Computed values

With HSE06@PBE, we obtain for a freestanding sheet of Mo₃S₅Te (biaxial in-plane strain ε = +1%) a calculated minimum vertical band gap of 2.083 eV.
Calculations on anatase-type SnO₂ with HSEsol yield a calculated minimum vertical band gap of 3.574 eV. Measurements on SnO2 (tetragonal, P42/mnm) find a band gap of 3.6 eV.
Calculations on WMoS3Se [P3m1] (-2.25% biaxial strain in the (0001) plane, other dimensions held) with HSE06@PBE yield a calculated minimum vertical band gap of 2.172 eV.
With PBEsol+D3, we obtain for orthorhombic BiSeBr [Pnma, orthorhombic] (in the unit cell of BiSBr) a calculated minimum vertical band gap of 1.596 eV. Experimentally, BiSeBr (Pnma) has a smallest direct gap of 1.54 eV (film, room-temperature photoluminescence peak).
With TPSS, we obtain for tetragonal BaSrTi₂O₆ [P4/mmm, tetragonal] a calculated minimum vertical band gap of 2.047 eV. In the lab, BaSrTi2O6 (alloy, Pm-3m) shows a smallest direct gap of 3.96 eV (film, optical transmittance).
With DFT-PBEsol, we obtain for monoclinic MgZnW₂O₈ [P2, monoclinic] (P = 8 GPa) a calculated minimum vertical band gap of 2.981 eV.
With DFT-PBEsol, we obtain for cubic Y₄MgZnS₈ [F-43m, cubic] (+0.75% [111] uniaxial strain) a calculated minimum vertical band gap of 1.028 eV.
With DFT-PBEsol, we obtain for BaMn2Bi2 [I4/mmm] (remark: doubtful: the gap is so narrow that the bands may be crossed or inverted) a calculated minimum vertical band gap of 0.226 eV.
Calculations on tetragonal Ga₅P₄As [I-4, tetragonal] with GW (G0W0 from PBE) yield a calculated minimum vertical band gap of 2.434 eV. In the lab, GaP0.8As0.2 (alloy, F-43m) shows a smallest direct gap of 2.44 eV (polycrystal, 1e+17 carriers per cm³, 300 K, electroreflectance).
With HSE06@PBE, we obtain for Zr3Si3N8 [R3] (+1.6% uniaxial strain along [0001], other dimensions held) a calculated minimum vertical band gap of 3.763 eV.
Calculations on orthorhombic ScBa₂NbO₆ [Amm2, orthorhombic] with DFT (r2SCAN) yield a calculated minimum vertical band gap of 2.162 eV.
Calculations on HgMgSe2 [P3m1] with PBE0 yield a calculated minimum vertical band gap of 1.218 eV.
Calculations on trigonal Y₂InAlN₄ [P3m1, trigonal] with GW (G0W0 from PBE) yield a calculated minimum vertical band gap of 1.837 eV.
Calculations on ZrO2 [P42/nmc] (+3% uniaxial strain along [110]) with GW (G0W0 from PBE) yield a calculated minimum vertical band gap of 5.359 eV. Experiment gives ZrO2 (tetragonal, P42/nmc) a smallest direct gap of 5.87 eV (film, nanostructure, 5 nm layers in Al2O3 nanolaminate, Al2O3 absorption subtracted, optical transmission and reflection).
With DFT (LDA), we obtain for trigonal AgSbSe₂ [P3m1, trigonal] (P = 2 GPa) a calculated minimum vertical band gap of 0.200 eV.
With DFT-PBE, we obtain for alpha-quartz SiO2 [P3121] (+0.75% biaxial strain in the (0001) plane) a calculated minimum vertical band gap of 5.870 eV. Measurements on unstrained SiO2 (P42/mnm) find an optical gap of 8.75 eV (single crystal, 290 K, optical absorption threshold).
With GW (G0W0 from PBE), we obtain for fluorite HfO₂ a calculated minimum vertical band gap of 5.305 eV. Measurements on HfO2 (monoclinic, P21/c) find a smallest direct gap of 5.61 eV (powder, 300 K, diffuse reflectance).
Calculations on tetragonal YSc₂AlN₄ [I4/mmm, tetragonal] (P = 6 GPa) with hybrid DFT (HSE06) yield a calculated minimum vertical band gap of 1.327 eV.
Calculations on hexagonal WS₂ [P6₃/mmc, hexagonal] (-1.5% [1-100] uniaxial strain) with PBE+D3(BJ) yield a calculated minimum vertical band gap of 1.916 eV. Experiment gives unstrained WS2 (P63/mmc) a smallest direct gap of 2.0 eV (300 K, A exciton transition energy, exciton binding not added).
Calculations on WZ InP (applied [11-20]–[1-100] shear of +2.25%) with GW (G0W0 from LDA) yield a calculated minimum vertical band gap of 0.960 eV. Measurements on InP (P63mc) find a band gap of 1.42 eV (nanostructure, 300 K, photoluminescence).
Calculations on trigonal HgSiNP [P3m1, trigonal] with DFT-PBEsol (remark: doubtful: the gap is so narrow that the bands may be crossed or inverted) yield a calculated minimum vertical band gap of 0.071 eV.
With WC, we obtain for cubic Si₃N₄ [Fd-3m, cubic] (in the unit cell of Ge₃N₄) a calculated minimum vertical band gap of 2.690 eV. When unstrained Si3N4 (c (cubic), Fd-3m) is measured, the band gap is 4.8 eV.
With DFT-PBEsol, we obtain for vacancy-ordered double perovskite Rb2SeBr6 [Fm-3m] a calculated minimum vertical band gap of 1.944 eV.
With GLLB-SC, we obtain for HfS2 [P63mc] a calculated minimum vertical band gap of 2.910 eV.
With DFT-PBE, we obtain for ScAlN2 [C2/m] a calculated minimum vertical band gap of 1.218 eV.
Calculations on In2O3 [P3121] with PBE0@PBE yield a calculated minimum vertical band gap of 2.150 eV. Experimentally, In2O3 (cubic, Ia-3) has a band gap of 2.8 eV (direct).
Calculations on tetragonal RbZn₄As₃ [P4/mmm, tetragonal] (-0.8% [110] uniaxial strain) with hybrid DFT (HSE06) yield a calculated minimum vertical band gap of 0.715 eV. Measurements on unstrained RbZn4As3 (P4/mmm) find a band gap of 0.58 eV (polycrystal, Arrhenius fit of intrinsic resistivity above 595 K).
With GFN1-xTB (tight binding), we obtain for tetragonal TiO₂ [P4₂/nmc, tetragonal] (P = 4 GPa) (remark: doubtful: it relaxed to a cell whose proportions differ from the given one's by over 8%) a calculated minimum vertical band gap of 2.200 eV. As measured, TiO2 (anatase, I41/amd) at ambient pressure has a smallest direct gap of 3.5 eV.
With HSE06@PBE, we obtain for cubic Na₃InF₆ [Fm-3m, cubic] a calculated minimum vertical band gap of 6.955 eV.
With SCAN, we obtain for monoclinic Sc₂In₂AlN₅ [C2/m, monoclinic] a calculated minimum vertical band gap of 2.033 eV.
With hybrid DFT (HSE06), we obtain for cubic Cs₂NaAlF₆ [Fm-3m, cubic] (in the unit cell of Cs₂NaFeF₆) a calculated minimum vertical band gap of 9.606 eV.
Calculations on vacancy-ordered double perovskite Cs₂SnI₆ ((001) biaxial strain, ε∥ = +1.5%, ε⊥ = 0) with HSEsol yield a calculated minimum vertical band gap of 0.721 eV.